{"compound": "La4AsO2", "space_group": "R-3m, No. 166", "method": "r²SCAN+rVV10", "volume per atom [A^3/atom]": 27.5}
{"compound": "Sr5VSb4", "space_group": "P1, No. 1", "method": "r2SCAN meta-GGA", "volume per atom [A^3/atom]": 33.7}
{"compound": "InAlNbSe5", "space_group": "P-1, No. 2", "method": "r²SCAN+rVV10", "volume per atom [A^3/atom]": 25.4}
{"compound": "NaLi2Mn4N3S", "space_group": "P4mm, No. 99", "method": "r2SCAN meta-GGA", "volume per atom [A^3/atom]": 13.7}
{"compound": "MoC2", "space_group": "P321, No. 150", "method": "r2SCAN meta-GGA", "volume per atom [A^3/atom]": 8.9}
{"compound": "SrLa2NiTe5", "space_group": "Pmmm, No. 47", "method": "r2SCAN meta-GGA", "volume per atom [A^3/atom]": 42.3}
{"compound": "WSiC2", "space_group": "P6_3/mmc, No. 194", "method": "r2SCAN meta-GGA", "volume per atom [A^3/atom]": 9.2}
{"compound": "Mo3TcC2", "space_group": "P2_1, No. 4", "method": "r2SCAN meta-GGA", "volume per atom [A^3/atom]": 12.2}
{"compound": "Ti2Mn2FeSn", "space_group": "P-3m1, No. 164", "method": "r2SCAN meta-GGA", "volume per atom [A^3/atom]": 15.3}
{"compound": "Pr5GdO8", "space_group": "P3m1, No. 156", "method": "r2SCAN meta-GGA", "volume per atom [A^3/atom]": 17.5}
{"compound": "Y2ZrTe5", "space_group": "C2/m, No. 12", "method": "r²SCAN+rVV10", "volume per atom [A^3/atom]": 34.3}
{"compound": "In6B", "space_group": "Cm, No. 8", "method": "r2SCAN meta-GGA", "volume per atom [A^3/atom]": 26.0}
{"compound": "ScAl2N3", "space_group": "Amm2, No. 38", "method": "r2SCAN meta-GGA", "volume per atom [A^3/atom]": 10.8}
{"compound": "SrTiTeO5", "space_group": "P-1", "method": "r2SCAN meta-GGA", "volume per atom [A^3/atom]": 14.0}
{"compound": "Ca2SnSiTe6", "space_group": "Pnma, No. 62", "method": "r2SCAN meta-GGA", "volume per atom [A^3/atom]": 36.6}
{"compound": "LaNbSn2", "space_group": "I4/mmm", "method": "r2SCAN meta-GGA", "volume per atom [A^3/atom]": 27.1}
{"compound": "SrCuC", "space_group": "P-1, No. 2", "method": "r2SCAN meta-GGA", "volume per atom [A^3/atom]": 18.2}
{"compound": "Li2MnGeO4", "space_group": "Pmn21", "method": "r²SCAN+U", "volume per atom [A^3/atom]": 11.1}
{"compound": "CaSO4", "space_group": "I-4", "measured": "CaSO4 (Cmcm): volume = 12.71 Å³/atom (diffraction)", "method": "r2SCAN meta-GGA", "volume per atom [A^3/atom]": 24.5}
{"compound": "Ba3HfSe5", "space_group": "C2/m, No. 12", "method": "r2SCAN meta-GGA", "volume per atom [A^3/atom]": 32.4}
{"compound": "Fe7Al", "space_group": "Pm-3", "method": "r2SCAN meta-GGA", "volume per atom [A^3/atom]": 12.1}
{"compound": "FeSiB", "space_group": "C2/m", "method": "r2SCAN meta-GGA", "volume per atom [A^3/atom]": 10.0}
{"compound": "Zn5O4", "space_group": "P3m1, No. 156", "method": "r2SCAN meta-GGA", "volume per atom [A^3/atom]": 12.3}
{"compound": "Co2TaO5", "space_group": "P-1, No. 2", "method": "r²SCAN+U", "volume per atom [A^3/atom]": 10.9}